formula & symmetry & system & functional & theoretical band-gap energy [eV] & experimental value \\
\hline
Ca2HfTiO6 & I4/m & at 3 GPa & HSE & 4.66 & - \\
ZnIn4P4Se & R3m & +0.8% biaxial strain in the (0001) plane & revTPSS & 0.64 & - \\
trigonal Zn₂SnSiW₂O₁₂ & P-3 & - & GGA-PBEsol & 2.45 & - \\
monoclinic Zr₂V₂B₃ & C2/m & - & AM05 & 0.00 & - \\
triclinic C₁₀H₆Cl₂N₂S₂ & P-1 & - & SCAN+rVV10 & 2.60 & - \\
monoclinic GdVO₄ & P2/c & constrained to the GdTaO₄ lattice & HSE & 3.39 & - \\
rhombohedral UMo₆S₈ & R-3 & +3% equibiaxial strain in (10-10) & PBEsol+D3(BJ)-ATM & 0.00 & - \\
monoclinic NiGa₂S₄ & C2/m & -1.5% equibiaxial strain in (001) & r2SCAN+D3(BJ) & 0.88 & unstrained NiGa2S4 (trigonal layered, P-3m1): optical gap = 1.5 eV (single crystal, reflectance with Kramers-Kronig analysis) \\
LaNi3PtIn6 & Amm2 & - & HSE & 0.00 & - \\
tetragonal SrZn₃Ga & I4mm & +0.75% equibiaxial strain in (110) & v2-sregTM & 0.00 & - \\
Sb2Se & C2/m & - & GGA-PBEsol & 0.00 & - \\
monoclinic C₅H₅FIN & P2₁/m & - & HSE06+D3 & 3.05 & - \\